Simulation summary

Calculations on TiNbSi₂ [Immm, orthorhombic] with DFT-PBE yield a cell volume per atom of 15 Å³/atom. With MACE-MPA-0 (machine-learned potential), we obtain for Ag₃Cu₂PdSn₂ [R3m, rhombohedral] a cell volume per atom of 17 Å³/atom. With PET-OMat-S (machine-learned potential), we obtain for SbFeNi₂O₆ [R3, rhombohedral] (+1% (0001) biaxial strain) a cell volume per atom of 11 Å³/atom. Calculations on Janus SnSSe [P3m1] (+1.2% uniaxial strain along [11-20]) with PBE+D3 yield a cell volume per atom of 25 Å³/atom. Calculations on Mg2InSbO2 [I4/mmm] (at 4 GPa) with DFT-r2SCAN yield a cell volume per atom of 16 Å³/atom. With DFT-PBEsol, we obtain for W₅Co [Cmmm, orthorhombic] (under 5 GPa) a cell volume per atom of 15 Å³/atom. With DFT-r2SCAN, we obtain for TiWO4 [I-4m2] a cell volume per atom of 11 Å³/atom. Calculations on Rb2TaNbO6 [Pmm2] with DFT-PBEsol yield a cell volume per atom of 16 Å³/atom. Measurements on PbHfO3 (Pbam) find a volume of 13.97 Å³/atom (diffraction). With PET-OMat-S (machine-learned potential), we obtain for cubic lead hafnium oxide [Pm3̄m, cubic] a cell volume per atom of 14 Å³/atom. Calculations on In₂TeO [Ima2, orthorhombic] (under 1 GPa) with SevenNet-0 (machine-learned potential) yield a cell volume per atom of 28 Å³/atom. Calculations on Hg3S2Se [Cm] with vdW-DF2 yield a cell volume per atom of 31 Å³/atom. With DFT-r2SCAN, we obtain for Ni₂HfTiO₆ [R3, rhombohedral] a cell volume per atom of 11 Å³/atom. With optB88-vdW, we obtain for Hf₂TaNbN₄ [Pmm2, orthorhombic] a cell volume per atom of 11 Å³/atom. Calculations on cubic ruthenium tetraoxide (under 1 GPa) with r2SCAN+D3(BJ) yield a cell volume per atom of 14 Å³/atom. Calculations on ordered Cd₀.₅Zn₀.₅Te [P3m1, trigonal] (uniaxial strain ∥ [11̄00]: +0.8%) with DFT-PBEsol yield a cell volume per atom of 31 Å³/atom. With DFT-r2SCAN, we obtain for SiSn [Cm] a cell volume per atom of 27 Å³/atom.